DFT results

Compound; Symmetry; System; lab value; Functional; Remark; Result
LaOBiS2; P4/nmm; +1.5% uniaxial strain along [110]; unstrained LaOBiS2 (layered BiS2-type, P4/nmm): band gap = 1.1 eV (ceramic, 300 K, ultraviolet photoemission); HSE06@PBE; -; theoretical smallest valence-to-conduction band gap at the same k-point 1.280 eV
CuCdPdLa; F-43m; -; -; LDA (VWN); -; "density of states N(E) averaged over approximately E_F ± 0.2 eV 0.520 states/eV per atom; average v_F 5.642 10⁵ m/s"
TaVCSn; Pmm2; -; -; LAK; -; density of states N(E) averaged over approximately E_F ± 0.2 eV 0.495 states/eV per atom
TiYRbO4; I4mm; -; -; BLYP; -; V/N 16.8 Å³/atom
ordered Hf0.75Zr0.25O2; Pmm2; under biaxial strain of +1.6% in the (001) plane, other dimensions fixed; -; PBEsol; -; theoretical E_gap 4.05 eV
AlFeBi2O6; C2/m; -; -; LDA+U; doubtful; magnetic moment 0.49 Bohr magnetons per atom
Ti2TaC2N; I4mm; -; -; PET-OMat-S (machine-learned potential); -; c44 150.6 GPa
Al2Bi2As3I3; -; two-dimensional structure; -; rVV10; doubtful; ionisation energy 5.20 eV
ordered In0.25Ga0.75N; P3m1; -1.6% [0001] uniaxial strain; -; PBE; -; "directionally averaged hole effective mass (harmonic mean) 0.474 m_0; E_strain 3.107 meV per atom; longitudinal stress in uniaxial tension (+) or compression (−) -4.605 GPa"
Al10CoMo; R-3; ε_biax = +1.6% in the (0001) plane; -; PBEsol; -; "unit-cell parameter a 4.959 Å; lattice parameter c 25.60 Å; mass density 3.881 g cm⁻³; average nearest-neighbor distance ⟨d_NN⟩ 2.654 Å; minimum first-shell distance around Mo 2.705 Å; maximum first-shell bond length around molybdenum 2.863 Å"
BiSnSbTe4; -; two-dimensional structure; -; PBEsol; -; electron effective mass m* 0.10 m_0
LaBa2SbO6; R-3; -; -; PBE; -; directionally averaged hole effective mass (harmonic mean) 7.490 m_0
LiK2SbCl6; Fm-3m; -; -; RPBE; -; V/N 30.7 Å³/atom
Y9Fe10Si10; Immm; -; -; PBE; -; "unit-cell parameter a 5.265 Å; unit cell dimension b 13.20 Å; lattice parameter c 13.96 Å"
InSc4Y2N7; R3m; -; -; PBE; -; ΔE_f -1.50 eV/atom
W3TaTi2; P3m1; ε_biax = +1.6% in the (0001) plane; -; EAM (force field); -; "E_strain 9.853 meV per atom; ⟨σ_∥⟩ (tension positive) 5.758 GPa"
Sn2PbBaO6; P4/mmm; -; -; PBEsol; -; V/N 13.8 Å³/atom
RuSi; P213; on the lattice of FeSi; -; WC; -; theoretical smallest valence-to-conduction band gap at the same k-point 0.268 eV
Cd2SbCl; R-3m; -; -; PET-OMAD-S (machine-learned potential); -; V/N 25.6 Å³/atom
NbVO5; Pm; -; -; r2SCANh; -; theoretical E_gap 1.96 eV
WMo3S6Te2; Imm2; -3% biaxial strain in the (010) plane; -; r2SCAN+D3(BJ); doubtful: the gap is so narrow that the bands may be inverted; electron effective mass m* 0.48 m_0
Mn2PCl; P3m1; -; -; r2SCAN; not the ground state; magnetic moment 1.75 Bohr magnetons per atom
NbPF; Cmmm; -1.2% [010] uniaxial strain; -; PBEsol; -; "density of states N(E) averaged over approximately E_F ± 0.2 eV 0.461 states/eV per atom; longitudinal stress in uniaxial tension (+) or compression (−) -4.122 GPa"
TiSiO4; Cmmm; -; -; vdW-DF; -; V/N 9.6 Å³/atom
Ti4CN; I-4m2; -; -; PBE; -; ΔE_f -0.98 eV/atom
Ca4P2O; I4/mmm; +2.25% shear strain between [001] and [110]; -; HSE06@PBE; -; theoretical smallest valence-to-conduction band gap at the same k-point 2.479 eV
LaTe3; -; two-dimensional structure, -1% in-plane biaxial strain; -; PBE; doubtful; "density of states N(E) averaged over approximately E_F ± 0.2 eV 0.214 states/eV per atom; E_strain 2.378 meV per atom"
FeMnP2O8; Pmc2_1; -; -; PBE+U; -; magnetic moment 0.00 Bohr magnetons per atom
L12 Pb3La; -; -; band gap = 0 eV (Cu3Au type, a metal, no gap); r2SCAN; -; theoretical E_gap 0.00 eV
Cd6HfCa; P4/mmm; -1.6% [100] uniaxial strain; -; PBEsol; -; V/N 21.5 Å³/atom
m-HfO2; -; -; band gap = 6.0 eV (monoclinic, approximate); HSE06@PBE; -; theoretical E_gap 5.78 eV
ordered Ta0.5Nb0.5WSe4; Pmm2; ε_biax = -2.4% in the (010) plane; -; r2SCAN+D3(BJ); -; "unit-cell parameter a 3.291 Å; unit cell dimension b 13.06 Å; lattice parameter c 5.717 Å; mass density 8.602 g cm⁻³; average nearest-neighbor distance ⟨d_NN⟩ 2.541 Å; minimum first-shell distance around Ta 2.544 Å"